First-principles data

Formula  Symmetry  Case  Theory  Remark  Result  experiment
double perovskite AlH6K2Li  -  -  DFT-r2SCAN  -  calculated direct band gap 3.651 eV  -
Ag6Ni  R-3m  on the lattice of PdAg6  vdW-DF-C09  -  mean density of states in a window of roughly ±0.2 eV centred on EF 0.395 states/eV per atom  -
Mn7Pd9  I4/mmm  -1.2% biaxial strain in the (110) plane  DFT-PBEsol  not the ground state  net magnetic moment μ 1.93 μB/atom  -
Al5As5InSb  P3m1  at 2 GPa  PBEsol+SOC  -  calculated direct band gap 0.361 eV  -
LaLi5  F-43m  -  DFT-PBEsol  -  atomic volume 22.5 Å3/atom  -
NaCd2InS4  I-42m  -  DFT-PBEsol  without LO-TO splitting  ω_max(Γ) 311 cm-1  -
LuO6TaTi  P-31c  -  SevenNet-0 (machine-learned potential)  -  C44 77.84 GPa; VRH Poisson's ratio 0.303; polycrystalline longitudinal sound velocity 5.792 km/s; speed of sound (shear waves, polycrystal) 3.080 km/s; Debye temperature derived from elastic moduli 444.5 K  -
Au3S4Zr  P-43m  -  PET-OMat-S (machine-learned potential)  -  formation energy per atom -0.46 eV per atom  -
Cl7InSe  P1  -  RS-DDH  -  calculated direct band gap 5.043 eV  -
chalcopyrite magnesium silicon phosphide  -  -4.5% uniaxial strain along [110]  DFT-PBEsol  -  atomic volume 20.5 Å3/atom  unstrained MgSiP2 (I-42d): volume = 20.65 Å³/atom (diffraction)
LaZr2Pb  Cmcm  -  DFT-PBEsol  -  formation energy per atom -0.34 eV per atom  -
Al4CoLa  Cmcm  -  DFT-PBEsol  -  atomic volume 18.0 Å3/atom  Al4CoLa (Pmma): volume = 18.40 Å³/atom (diffraction)
manganese monogermanide (MnGe)  P6/mmm  spins ferromagnetic  r2SCAN+rVV10  -  mean density of states in a window of roughly ±0.4 eV centred on EF 0.355 states/eV per atom; spin polarization near the Fermi level -26.66 %; max. atomic spin moment ms 2.445 Bohr magnetons  MnGe (P213): ordered moment = 1.81 μB (for Mn, in a model of a helix of constant moment, at 1.8 K, by neutron diffraction, on a powder)
AuScSe3Sr  P21/m  -  DFT-r2SCAN  -  formation energy per atom -1.59 eV per atom  -
ZrIrAs  P4/nmm  -  DFT-r2SCAN  -  atomic volume 20.1 Å3/atom  -
AgIn2PSe2  I-4m2  -  TASK  -  harmonic average of the effective mass of holes over crystal directions 0.287 m_e  -
NdY2O4Cl  P4/mmm  -  DFT-PBEsol  -  max. atomic spin moment ms 2.756 Bohr magnetons  -
A15 SnV3  -  -1.5% biaxial strain in the (111) plane  CHGNet 0.3.0 (machine-learned potential)  -  strain energy Es 2.422 meV atom⁻¹; average in-plane stress (tensile positive) -1.766 GPa  -
Cd6HgSe5Te2  R3m  -  PET-MAD-S 1.6 (machine-learned potential)  -  bulk modulus K 44 GPa  -
BiMgPb2Sb  Cmc21  -  MACE-MPA-0 (machine-learned potential)  -  lowest zone-center optical phonon frequency (negative if imaginary) 22.37 cm-1  -
S4Sn3Te2  P3m1  +1% biaxial strain in the (0001) plane  rev-vdW-DF2  -  mean density of states in a window of roughly ±0.2 eV centred on EF 0.335 states/eV per atom; strain energy Es 1.513 meV atom⁻¹; average in-plane stress (tensile positive) 1.013 GPa  -
Na2FeC5N6H4O3  Pnnm  -  DFT-PBEsol  -  electron effective mass m* 9.14 m_e  -
NiAs-type NbS  P63/mmc  started as NiAs type  DFT-PBEsol  -  atomic volume 15.1 Å3/atom  volume = 15.42 Å³/atom (diffraction)
AlBrI2  P-1  at 4 GPa  r2SCAN+D3(BJ)  -  atomic volume 31.1 Å3/atom  -